CuScO2 (R-3m): theory against experiment

Band gap. Calculations give 2.81 eV with HSE06 hybrid DFT. Experiment gives 3.88 eV (optical gap, 3-layer polytype, powder, UV-vis absorption spectra).

Volume. Calculations give 10.95 Å³/atom with HSE06 hybrid DFT. Experiment gives 12.75 Å³/atom (diffraction).